Experiment gives GaAl2N3 (alloy, P63mc) a band gap of 4.87 eV (film, optical transmittance and reflectance). the gallium aluminum nitride GaAl2N3 (P3m1) (+0.5% biaxial strain in the (0001) plane) was studied in HSE06@PBE, where its calculated direct band gap equals 4.053 eV. SnCO4 (P321) was studied in WC, where its calculated direct band gap equals 1.076 eV. the thallium titanium fluoride Tl2TiF6 (P-3m1) was studied in GW (G₀W₀@PBE), where its calculated direct band gap equals 7.540 eV. Be3Zn3S4Se2 (Cm) (+1% uniaxial strain along [001]) was studied in HSE06@PBE, where its calculated direct band gap equals 3.908 eV. In the lab, unstrained SiC (3C, F-43m) shows a smallest direct gap of 6.0 eV (298 K). 2H-SiC (+2.4% biaxial strain in the (10-10) plane) was studied in GW (G₀W₀@PBE), where its calculated direct band gap equals 4.867 eV. Within DFT-r2SCAN, the cadmium tin oxide CdSnO2 (P4mm) (on the lattice of MgSnO2) is found to have a calculated direct band gap of 1.239 eV. Within SCAN, MgHgSeTe (Pmm2) (on the lattice of HgCdSeTe) is found to have a calculated direct band gap of 0.573 eV. the yttrium scandium indium nitride Y2ScInN4 (P2/m) (-1.5% biaxial strain in the (010) plane) was studied in GW (G₀W₀@PBEsol), where its calculated direct band gap equals 1.462 eV. Within HSE06@PBE, Zn3TeO6 (R3) (-1.2% biaxial strain in the (0001) plane) is found to have a calculated direct band gap of 3.150 eV. Measurements on SnO2 (rutile, P42/mnm) at ambient pressure find a band gap of 3.5 eV. rutile SnO2 (P42/mnm) (at 4 GPa) was studied in PBE0@PBE, where its calculated direct band gap equals 3.670 eV. the calcium tin molybdenum oxide CaSnMoO6 (P312) was studied in DFT-PBE, where its calculated direct band gap equals 2.242 eV. Within DFT-HSE06, a 2D sheet of PbPS3 (+4% biaxial strain in its plane) is found to have a calculated direct band gap of 2.516 eV. Within HSEsol, the tantalum vanadium oxide TaVO5 (Pm) (at 20 GPa) is found to have a calculated direct band gap of 2.772 eV. TiHfPbSrO6 (Pmm2) (-1.2% uniaxial strain along [100]) was studied in B3LYP, where its calculated direct band gap equals 4.761 eV. AlGaB2N4 (Cm) was studied in PBE0@PBE, where its calculated direct band gap equals 6.085 eV. In the lab, unstrained InSe (rhombohedral, R3m) shows a smallest direct gap of 1.35 eV. monoclinic InSe (+2.25% biaxial strain in the (010) plane, other dimensions held) was studied in HSE06@PBE, where its calculated direct band gap equals 1.481 eV.